| crystal | symmetry | system | functional | remark | result | observed |
|---|---|---|---|---|---|---|
| Sr2HfMoO6 | Fm-3m | on the lattice of Ba2HfMoO6 | PBEsol+SOC | - | largest local magnetic moment (spin contribution) 1.334 μ_B; largest orbital moment magnitude on any atom 0.090 μ_B | - |
| C6H8Cl6Cu2N4 | P-1 | (001) in-plane biaxial strain of -1.6% | HSE06+D3(BJ) | not the ground state | net spin moment 0.1 Bohr magnetons per atom | - |
| CoGa2Ti6 | P-62m | - | MACE-MPA-0 (machine-learned potential) | - | B0 111 GPa | - |
| monoclinic wolframite-type CuWO4 | P2/c | - | r2SCAN meta-GGA | not the ground state | largest local magnetic moment (spin contribution) 0.707 μ_B | CuWO4 (P-1): ordered moment = 0.67 μB (for Cu) |
| AgCuS3Sc2Te | Cm | - | MS2 | doubtful: it includes the strain energy of another functional's geometry | formation energy from the elements -1.0 eV per atom | - |
| Al6Co5Pd | Cmmm | [010] axis strained uniaxially by +0.5% | r2SCAN meta-GGA | - | net spin moment 0.2 Bohr magnetons per atom | - |
| CaCl6Ti | R-3 | - | HSE06+BSE | - | lowest direct exciton binding energy 1.541 eV; photon energy of the first optically allowed exciton resonance 2.247 eV; E_onset (α = 10 μm⁻¹) 2.217 eV | - |
| Au3CuRe | C2/c | (100) in-plane biaxial strain of -3% | HSE06 hybrid DFT | doubtful: the cells may differ in a second way, such as a distortion that only some of them made, so their differences needn't come from the stated change | net spin moment 0.5 Bohr magnetons per atom | - |
| GeLi4S6Si | Cm | +3% biaxial (001) strain at constant perpendicular cell length | HSE06 hybrid DFT | - | average nearest-neighbor distance 2.234 angstrom; minimum distance from S to its nearest neighbors 2.079 angstrom; maximum first-shell bond length around sulfur 2.656 angstrom | - |
| MoNTa | P4/nmm | [001] axis strained uniaxially by +2% | vdW-DF3-opt2 | - | DOS near EF (about ±0.2 eV) 0.264 states/eV per atom | - |
| CuPd2Sn | P4/mmm | - | DFT (PBEsol) | - | B0 166 GPa | - |
| Ni3V2 | I4/mmm | - | MACE-MPA-0 (machine-learned potential) | without LO-TO splitting | maximum zone-center phonon frequency (no LO-TO splitting) 261 cm^-1 | - |
| Co5Ta3 | Cmmm | [010] axis strained uniaxially by -1.2% | DFT (PBEsol) | - | calculated E_gap 0.0 eV | - |
| Co3Ni3Sn2 | Pm | - | MACE-MPA-0 (machine-learned potential) | - | formation energy from the elements 0.0 eV per atom | - |
| Ba3CaIr4Ta4 | I4mm | - | DFT (PBEsol) | - | DOS near EF (about ±0.4 eV) 0.837 states/eV per atom | - |
| NbSn2S2Se4 | P3m1 | -2.4% biaxial strain in the (0001) plane | rev-vdW-DF2 | - | cell volume per atom 22 Å³/atom | - |
| SbAs (antimony arsenide) | C2/c | - | HSE06+D3(BJ) | doubtful: it includes the strain energy of another functional's geometry | ΔE relative to the Imm2 configuration 40.54 meV atom⁻¹ | - |
| CaSn2Te3 | P-3m1 | -1% biaxial strain in the (0001) plane | r2SCAN meta-GGA | - | calculated E_gap 0.8 eV | - |
| CsI3 (caesium triiodide) | R-3m | - | r2SCAN meta-GGA | - | harmonic mean of the directional hole effective masses 1.651 m_0 | - |
| CdCuTiSe4 | I-4 | - | DFT (PBEsol) | - | cell volume per atom 24 Å³/atom | - |
| Ag2SnSbS4 | P2/m | - | PET-OMat-S (machine-learned potential) | - | G_VRH 19.31 GPa; Hill Young's modulus EH 52.71 GPa; Voigt-Reuss-Hill Poisson ratio ν_VRH 0.365; longitudinal wave velocity of the polycrystalline aggregate 3.984 km/s; polycrystalline transverse sound velocity 1.837 km/s; Debye temperature derived from elastic moduli 222.6 K | - |
| Ba4O6Sb | R-3c | - | DFT-LDA | - | DOS near EF (about ±0.4 eV) 0.222 states/eV per atom | - |
| CdSiO3 | P21/c | +2% uniaxial strain along [010], other dimensions held | HSE06 hybrid DFT | - | electron effective mass 0.39 m_0 | - |
| SiC (carborundum) | P3m1 | - | mBJ | - | E_onset (α = 10 μm⁻¹) 5.570 eV; reflectance (589 nm) 18.64 %; RI at 589 nm 2.520; absorption index k at 589 nm 0.000; RI at 193 nm 3.816; absorption index k at 193 nm 0.721 | SiC (phase not stated): refractive index = 2.654 |
| CuPbSr | P63/mmc | at the lattice parameters of SrCuGe | DFT (PBEsol) | - | DOS near EF (about ±0.2 eV) 0.633 states/eV per atom | - |
| Cu2PbSn3 | Pn-3m | - | r2SCAN meta-GGA | - | calculated E_gap 0.0 eV | - |
| FSeSm | R-3m | - | DFT (PBEsol) | - | volumetric mass density 6.216 g/cm^3; average nearest-neighbor distance 2.448 angstrom; a 4.641 angstrom; c 21.34 angstrom; mean distance between the selenium site and the 4 closest atoms 2.876 angstrom | - |
| Hf2Mn3Mo | R-3m | - | PBEsol+DMFT | - | largest paramagnetic-state d-shell local moment at long times 1.025 μ_B; maximum short-time (τ = 0) d-shell moment 2.292 μ_B; quasiparticle mass renormalisation 2.046 | - |
| CFeSi | C2/m | - | DFT (PBEsol) | not the ground state | cell volume per atom 9 Å³/atom | - |
| Mg4SSe2Te | Pmm2 | at 2 GPa | r2SCAN meta-GGA | - | electron effective mass 0.27 m_0 | - |
| Al3S4 | P-43m | - | DFT (PBEsol) | - | DOS near EF (about ±0.2 eV) 0.321 states/eV per atom; E − E(C2/m) 79.93 meV atom⁻¹ | - |
| As2C2F12N2Te4 | P21/c | under 1 GPa pressure | r2SCAN0 | - | calculated E_gap 2.9 eV | - |